zinc-blende ZnS (F-43m), uniaxial strain ε = +1% along [001]; r²SCAN+D4; volume 19.4 Å³/atom; vs experiment: unstrained ZnS (F-43m): volume = 19.84 Å³/atom (diffraction)
Mg4Se3Te (Pm-3m); PET-OMat-S (machine-learned potential); volume 22.5 Å³/atom